Calculated properties

Within r²SCAN+SOC, PtAu2Al (space group I4/mcm, no. 140) is found to have an electronic density of states near the Fermi level (within about 0.4 eV) of 0.368 states/eV per atom.

Within DFT-PBEsol, Pt4SiGe (space group Imma, no. 74) is found to have an electronic density of states near the Fermi level (within about 0.4 eV) of 0.249 states/eV per atom.

Within r²SCAN+SOC, Ta2TiC3 (space group P4/nmm, no. 129) is found to have an electronic density of states near the Fermi level (within about 0.4 eV) of 0.278 states/eV per atom.

Within DFT-PBEsol, Zr6CN5 (space group P-3m1, no. 164) is found to have an electronic density of states near the Fermi level (within about 0.4 eV) of 0.301 states/eV per atom, a Hill shear modulus of 164.9 GPa, an isotropic Young's modulus in the Voigt–Reuss–Hill (VRH) scheme of 409.1 GPa, an elastic stiffness c11 of 468.7 GPa, an elastic stiffness c12 of 148.2 GPa and an elastic stiffness c13 of 173.9 GPa.

Within DFT (r2SCAN), TiZnGa2 (space group C2/m) is found to have an electronic density of states near the Fermi level (within about 0.4 eV) of 0.283 states/eV per atom.

TiMo2AlC2 (space group P63/mmc, no. 194) was studied in LAK, where its electronic density of states near the Fermi level (within about 0.4 eV) equals 0.427 states/eV per atom.

Within rMS-RPBEl, CaIn2Zn3 (space group P4/mmm, no. 123) (remark: doubtful) is found to have an electronic density of states near the Fermi level (within about 0.4 eV) of 0.356 states/eV per atom.

Within DFT (r2SCAN), Eu2Mg2SiGe (space group Pmc21, no. 26) is found to have an electronic density of states near the Fermi level (within about 0.4 eV) of 2.071 states/eV per atom, a degree of spin polarisation around E_F of 97.87 %, a Hill shear modulus of 36.03 GPa, an isotropic Young's modulus in the Voigt–Reuss–Hill (VRH) scheme of 86.85 GPa, a highest spin magnetic moment among all atomic sites of 6.899 Bohr magnetons and a Poisson's ratio (Voigt–Reuss–Hill average) of 0.205.

CrWCl5F (space group P1, no. 1) was studied in DFT-PBEsol (remark: not the ground state), where its electronic density of states near the Fermi level (within about 0.4 eV) equals 0.653 states/eV per atom, its degree of spin polarisation around E_F equals -23.79 %, its highest spin magnetic moment among all atomic sites equals 2.716 Bohr magnetons and its ΔE_mix vs. R-3 CrWF6 and R-3 CrWCl6 equals 33.26 meV atom⁻¹.

Ge3Sb2Se2Te4 (space group R3m, no. 160) was studied in LDA+SOC, where its electronic density of states near the Fermi level (within about 0.4 eV) equals 0.222 states/eV per atom.

BaTiP2 (space group C2/m) was studied in DFT (r2SCAN), where its electronic density of states near the Fermi level (within about 0.4 eV) equals 0.268 states/eV per atom.

Within DFT-PBEsol, Fe6Co4NiPd (space group C2/m, no. 12) is found to have an electronic density of states near the Fermi level (within about 0.4 eV) of 0.965 states/eV per atom, a degree of spin polarisation around E_F of -59.48 %, a highest phonon frequency at q = 0 for the cell used in the calculation of 322.4 cm⁻¹ and a highest spin magnetic moment among all atomic sites of 2.731 Bohr magnetons.

Within HSEsol, titanium monocarbide (space group I4/mmm, no. 139) is found to have an electronic density of states near the Fermi level (within about 0.4 eV) of 0.100 states/eV per atom and a highest phonon frequency at q = 0 for the cell used in the calculation of 635.5 cm⁻¹.

Within DFT-PBEsol, Mg2Sc2Cu (space group I4/mmm, no. 139) (remark: doubtful: it relaxed to a cell whose proportions differ from the given one's by over 8%) is found to have an electronic density of states near the Fermi level (within about 0.4 eV) of 0.940 states/eV per atom.

MgTi2O4 (space group Fd-3m) (+3% biaxial strain in the (110) plane) was studied in DFT (LDA), where its electronic density of states near the Fermi level (within about 0.4 eV) equals 0.608 states/eV per atom, its ΔE vs. the undeformed cell equals 15.86 meV atom⁻¹ and its average of the two in-plane principal stresses (tension taken as positive) equals 8.024 GPa.

Within DFT (LDA), MgCd3Ge8 (space group R-3m, no. 166) is found to have an electronic density of states near the Fermi level (within about 0.4 eV) of 0.312 states/eV per atom and a ΔE_mix vs. R-3m MgGe2 and R-3m CdGe2 of 4.436 meV atom⁻¹.

Within DFT (r2SCAN), AlB2-type chromium diboride (space group P6/mmm, no. 191) is found to have an electronic density of states near the Fermi level (within about 0.4 eV) of 0.398 states/eV per atom, a degree of spin polarisation around E_F of 63.30 %, a highest phonon frequency at q = 0 for the cell used in the calculation of 900.2 cm⁻¹ and a highest spin magnetic moment among all atomic sites of 2.079 Bohr magnetons. Experiment gives it an ordered moment of 0.5 μB (for Cr, in a cycloidal order, by neutron scattering, on a very thin sample).

Ta3AlC2 (space group P63/mmc) was studied in hybrid DFT (HSE06), where its electronic density of states near the Fermi level (within about 0.4 eV) equals 0.120 states/eV per atom.

Within MS0, TaNi2Si2 (space group Fmmm, no. 69) is found to have an electronic density of states near the Fermi level (within about 0.4 eV) of 0.489 states/eV per atom.

germanium diphosphide (space group Pa-3, no. 205) was studied in hybrid DFT (HSE06), where its electronic density of states near the Fermi level (within about 0.4 eV) equals 0.169 states/eV per atom.

LuWO4 (space group P2/c, no. 13) (at 5 gigapascals) was studied in r²SCAN+SOC, where its electronic density of states near the Fermi level (within about 0.4 eV) equals 0.406 states/eV per atom.

MnFe (space group Pmmn, no. 59) was studied in hybrid DFT (HSE06), where its electronic density of states near the Fermi level (within about 0.4 eV) equals 0.800 states/eV per atom.

CoRh2Ni3Zn6 (space group Immm) was studied in hybrid DFT (HSE06), where its electronic density of states near the Fermi level (within about 0.4 eV) equals 0.316 states/eV per atom and its ΔE_mix vs. Fm-3m RhNiZn2 and Fm-3m CoNiZn2 equals 7.458 meV atom⁻¹.

Within DFT (r2SCAN), SrMgAl4 (space group Cmmm, no. 65) is found to have an electronic density of states near the Fermi level (within about 0.4 eV) of 0.445 states/eV per atom.